Computed values

Compound	Symmetry	Case	Functional	Remark	Result	observed
MgZnO2	Pmn21	-	PBE0@PBE	-	calculated E_g^dir 4.303 eV	MgZnO2 (alloy, P63mc): band gap 4.5 eV (film)
orthorhombic TiRe	No. 65	(0 1 0) face, 4.6 Å film	DFT-PBE	-	E_vac − E_F 4.70 eV	-
delafossite CuInO₂	-	substitutional magnesium impurity at the copper site, 1 in 7	DFT-PBE	-	energy of substitution -1.97 eV	-
orthorhombic ordered Ge₀.₅Si₀.₅O₂	No. 65	(0 1 0) face, 6.1 Å film	DFT-PBE	-	E_surf 0.72 J/m^2	-
tetragonal Hf₂Ta₃C₅	No. 139	(1 1 0) face, 9.1 Å film	DFT-PBE	-	mean nearest-neighbour (NN) spacing 2.179 Å; extent of the slab's atomic coordinates along the surface normal 7.018 Å; minimum interatomic distance 2.046 Å	-
zinc-blende InBi	-	(1 1 0) face, 14.2 Å film	rVV10	doubtful	E_vac − E_F 4.21 eV	-
orthorhombic Ni₆Sn₂BiSb	No. 25	-	SevenNet-l3i5 (machine-learned potential)	-	maximum phonon frequency at Γ (simulation cell) 276.5 cm-1	-
trigonal ordered W₀.₅Mo₀.₅SSe	No. 156	substitutional tellurium impurity at the selenium site (site 1 of 4), 1 in 16	PBE+D3(BJ)	-	lattice parameter along the a axis 3.218 Å; c-axis length 24.99 Å; average nearest-neighbor distance at the 3-coordinate dopant site 2.694 Å; relative change in volume per atom 0.774 %	-
hexagonal MoVS₂Se₂	No. 187	neutral antisite molybdenum on the vanadium sublattice, 24-atom cell	PBE+D3(BJ)	doubtful	density of states N(E) averaged over approximately E_F ± 0.4 eV 0.377 states/eV per atom	-
orthorhombic SrCu₂O₃	No. 65	(1 0 0) face, 3.9 Å film	DFT-PBEsol	-	ionization potential (IP) 4.52 eV	-
trigonal MoVS₃Se	No. 156	neutral missing selenium atom, 24-atom cell	DFT (LDA)	-	density of states N(E) averaged over approximately E_F ± 0.4 eV 0.492 states/eV per atom; net spin magnetic moment per cell 0.000 Bohr magnetons; largest on-site spin moment 0.000 Bohr magnetons	-
monoclinic ordered P₂S₁.₅Se₁.₅	No. 8	neutral missing sulfur atom (3-fold site), 30-atom cell	vdW-DF-C09	-	density of states N(E) averaged over approximately E_F ± 0.4 eV 0.212 states/eV per atom	-
rhombohedral Li₃ZnSn	No. 160	(11-20) face, 4.6 Å film	DFT-PBE	-	E_vac − E_F 3.47 eV	-
monoclinic ordered Cd₀.₂₅Hg₀.₁₂₅Zn₀.₆₂₅S	No. 6	-	PBE+D3(BJ)	-	electron effective mass 0.16 m_0	-
BiSbTe₃	-	neutral antisite bismuth on the tellurium sublattice (next to 2 Bi and 1 Sb) in a sheet, 20-atom cell	DFT-PBEsol	-	thickness excluding van der Waals radii 7.615 Å; average outward relaxation of the first-neighbor shell around the defect -0.087 Å; displacement d_max of the most displaced host atom 0.122 Å	-
orthorhombic Ti₂SO	No. 44	(0 1 0) face, 6.1 Å film	DFT-PBEsol	-	mean nearest-neighbour (NN) spacing 2.078 Å; extent of the slab's atomic coordinates along the surface normal 4.472 Å; minimum interatomic distance 1.957 Å	-